With vdW-DF-C09, we obtain for monoclinic ordered In0.75Al0.25P0.5As0.5 (Cm) (-1% biaxial strain in the (001) plane) a mean electron effective mass of 0.06 electron masses. With PBEsol, we obtain for orthorhombic ordered Sn0.375Ge0.375Si0.25 (Pmm2) (+2% uniaxial strain along [010]) a volume of 26.6 Å³ per atom. Calculations on monoclinic YInSc2Al2N6 (C2) (+1.6% uniaxial strain along [010]) with GW (G0W0@PBE) yield a calculated smallest direct gap of 3.128 eV. With PBE+D3(BJ), we obtain for ZrTiO4 (P-3m1) a calculated smallest direct gap of 2.424 eV. In the lab, ZrTiO4 (alloy, Pbcn) shows a band gap of 3.65 eV (diffuse reflectance at room temperature). Calculations on trigonal ordered Mg0.25Cd0.25Zn0.5S (P3m1) (-3% uniaxial strain along [0001], other dimensions held) with GLLB-SC yield a mean electron effective mass of 0.22 electron masses. With PW91, we obtain for tetragonal LuLaSn6 (P4/mmm) a density of states within about 0.2 eV of the Fermi level of 0.552 states/eV per atom. Calculations on rhombohedral Zr2Ti2VN5 (R-3m) (-0.8% biaxial strain in the (0001) plane) with SevenNet-0 (machine-learned potential) yield an energy relative to the unstrained cell of 1.227 meV/atom and a mean in-plane stress, positive in tension of -2.326 GPa. Calculations on a two-dimensional structure of ZrSnTe4 (+0.8% uniaxial strain along a shortest lattice vector) with PET-OMAD-S (machine-learned potential) yield an energy relative to the unstrained cell of 0.324 meV/atom and a uniaxial stress, positive in tension of 0.254 N/m.